Simulation summary

## IrAsTe (P213), (001) surface, 9.2 Å film
mBEEF results
calculated band-gap energy: 0.18 eV

## CoPtSe4 (cobalt platinum selenide), neutral Se_Co center in a sheet, 36-atom cell, from the pure elements
r2SCAN+rVV10 results
E_f: 1.22 eV

## intermetallic TiPt2Cu (P4/mmm, No. 123), (1 1 0) facet, 11.4 Å film
optB88-vdW results
remark: doubtful: it includes the strain energy of another functional's geometry
surface energy γ: 1.59 J/m2

## KTiF2Cl2 (P4/mmm)
r2SCAN meta-GGA results
spin polarization near the Fermi level: 99.50 %
largest atomic spin magnetic moment: 0.769 μB

## Be2Zn3S3Se2 (R3m, No. 160), neutral Va_Se center (next to 4 Zn), 70-atom cell
r2SCAN meta-GGA results
mean outward relaxation of the nearest neighbours around the defect: -0.325 Å
greatest distance moved by any host atom: 0.622 Å

## ScAl2Si (scandium aluminum silicide) (I-4m2, No. 119)
HISS results
calculated band-gap energy: 0.00 eV

## Rb2AgRhCl6, (10-10) film, about 12 Å thick (on the ordered crystal's own axes), with Na for the outermost Rb
r2SCAN meta-GGA results
ionisation energy: 5.88 eV

## In6TeO12 (R-3)
DFT (PBEsol) results
strong-absorption onset (α = 10 μm⁻¹): 3.016 eV
reflectivity R(λ = 589 nm): 17.00 %
n(589 nm): 2.393
imaginary refractive index (589 nm): 0.142
n(193 nm): 2.185
imaginary refractive index (193 nm): 0.634

## α-Zr2N2S
r2SCAN meta-GGA results
unit-cell edge length a: 3.618 Å
lattice parameter c: 6.439 Å
theoretical density: 5.518 g/cm^3
nearest-neighbor distance averaged over all atoms: 2.275 Å
mean S–neighbor distance (18 nearest neighbors): 3.198 Å
lab value: a = 3.605, c = 6.412 Å (diffraction)

## Al2S2Se (C2/m, No. 12), two-dimensional crystal, 1 layer
DFT-LDA results
calculated smallest valence-to-conduction band gap at the same k-point: 2.608 eV

## Sc2AlNbO7 (scandium aluminum niobium oxide) (Cm, No. 8), (0 1 0) facet, 8.9 Å film
r2SCAN meta-GGA results
EA: 2.48 eV

## Si11C (P-4m2), neutral Cu interstitial, 48-atom cell
r2SCAN meta-GGA results
D(E) averaged from about 0.4 eV below to about 0.4 eV above E_F: 0.105 states/eV per atom